r2SCAN predicts that K2 O5 S2 in P2_1/m has a mean atomic volume of 17.6 Å3/atom. In experiments on it, the volume is 17.50 Å³/atom (diffraction).
PBEsol gives Ge1 Mg1 O4 Rb2 in I-4 a mean atomic volume of 16.5 Å3/atom.
rMS-RPBEl predicts that In4GaP4As in I-4m2 (at 1 GPa) has a mean atomic volume of 25.3 Å3/atom.
PET-MAD-S 1.6 (machine-learned potential) predicts that SrCaO2 in P4/nmm (2 + 2 superlattice) has a mean atomic volume of 15.6 Å3/atom.
HSE06 predicts that Ca3 Se8 Sr1 in P2 has a mean atomic volume of 26.9 Å3/atom.
SOGGA predicts that Ca4 Cd1 Mg1 Pd4 in C2/m has a mean atomic volume of 21.9 Å3/atom.
PBEsol predicts that Pt1 Ru3 in Pm-3m has a mean atomic volume of 13.7 Å3/atom.
SG4 gives Co1 Fe1 Ta4 in I422 a mean atomic volume of 15.2 Å3/atom.
PBEsol predicts that Ga1 N1 Sr2 Ti1 in P4/mmm has a mean atomic volume of 22.7 Å3/atom.
SevenNet-0 (machine-learned potential) gives Al1 O3 Sc1 in Pmn2_1 a mean atomic volume of 16.7 Å3/atom. Experiment gives Al1 O3 Sc1 (Pnma) a volume of 9.30 Å³/atom (293 K, diffraction).
PET-OMAD-S (machine-learned potential) predicts that Al6 Cu1 Ru2 in P-3m1 has a mean atomic volume of 16.2 Å3/atom.
PBEsol gives keutschite (AgCu2AsS4) a mean atomic volume of 18.9 Å3/atom.
LDA predicts that delafossite PdCoO2 in R-3m has a mean atomic volume of 9.8 Å3/atom.
r2SCAN predicts that Cd3 Hg1 Te4 in Amm2 has a mean atomic volume of 35.3 Å3/atom.
PBEsol predicts that In1 Ti1 Zr2 in P4/mmm has a mean atomic volume of 20.6 Å3/atom.
r2SCAN gives Au2 Rh1 Sc1 in P4/mmm a mean atomic volume of 16.5 Å3/atom.
LDA predicts that Cd1 Hf2 Mg1 O6 in Amm2 has a mean atomic volume of 11.2 Å3/atom.
PET-OMat-S (machine-learned potential) predicts that quaternary Heusler CrFeCoGa has a mean atomic volume of 11.6 Å3/atom.
PBEsol gives Ba3 S1 Se2 in Immm a mean atomic volume of 34.0 Å3/atom.
MACE-MPA-0 (machine-learned potential) predicts that antifluorite Rh2As has a mean atomic volume of 15.5 Å3/atom.
PBEsol gives Ru3 Si2 Zn1 in P4/mmm a mean atomic volume of 12.6 Å3/atom.
PET-OMAD-S (machine-learned potential) gives Hf3 N4 in R-3m a mean atomic volume of 11.8 Å3/atom. In experiments on Hf3 N4 (I-43d), the volume is 10.75 Å³/atom (diffraction).
TPSS predicts that ZrNbAlC in P-6m2 has a mean atomic volume of 15.8 Å3/atom.
HSE06 gives Ir1 O4 Rb4 in C2/m a mean atomic volume of 21.9 Å3/atom.